Computed values

LDA run on Sc2ZrIn [P4/mmm], ε_biax = +2% in the (001) plane, all other strains zero (remark: without LO-TO splitting) finished: highest-frequency Γ mode without LO–TO splitting = 206 cm^-1
PET-MAD-S 1.6+D3(BJ) (machine-learned potential) run on PCl3 [P63], at 0.5 GPa (remark: without LO-TO splitting) finished: highest-frequency Γ mode without LO–TO splitting = 511 cm^-1
GGA-PBEsol run on Cs2AuBr [Fm-3m] (remark: without LO-TO splitting) finished: highest-frequency Γ mode without LO–TO splitting = 73 cm^-1
GGA-PBEsol run on HfPtO4 [I41md] (remark: without LO-TO splitting) finished: highest-frequency Γ mode without LO–TO splitting = 768 cm^-1
r²SCAN run on LiYS2 [R-3m] (remark: without LO-TO splitting) finished: highest-frequency Γ mode without LO–TO splitting = 312 cm^-1
r²SCAN run on MnFe2ZnN [P4/mmm], -1% biaxial strain in the (110) plane (remark: without LO-TO splitting) finished: highest-frequency Γ mode without LO–TO splitting = 727 cm^-1
SevenNet-l3i5 (machine-learned potential) run on CaPd5Si [P4/mmm] (remark: without LO-TO splitting) finished: highest-frequency Γ mode without LO–TO splitting = 344 cm^-1
GGA-PBEsol run on scheelite-type CaMoO4 [I41/a] (remark: without LO-TO splitting) finished: highest-frequency Γ mode without LO–TO splitting = 873 cm^-1; vs lab value: highest zone-centre phonon = 877 cm⁻¹ (Raman spectroscopy)
rVV10 run on rhombohedral Bi2Te3 [R-3m], at 4.5 GPa (remark: without LO-TO splitting) finished: highest-frequency Γ mode without LO–TO splitting = 145 cm^-1; vs lab value: Bi2Te3 (R-3m) at ambient pressure: highest zone-centre phonon = 132.1 cm⁻¹ (Raman)
HSE run on BaAlGaPo4 [I222] (remark: without LO-TO splitting) finished: highest-frequency Γ mode without LO–TO splitting = 294 cm^-1
PET-OMat-S (machine-learned potential) run on tetragonal Fe2B [I4/mcm], pressure: 8 GPa (remark: without LO-TO splitting) finished: highest-frequency Γ mode without LO–TO splitting = 574 cm^-1
r²SCAN run on La4Pb3GeO4 [I4mm], keeping the La4SnPb3O4 lattice (remark: without LO-TO splitting) finished: highest-frequency Γ mode without LO–TO splitting = 495 cm^-1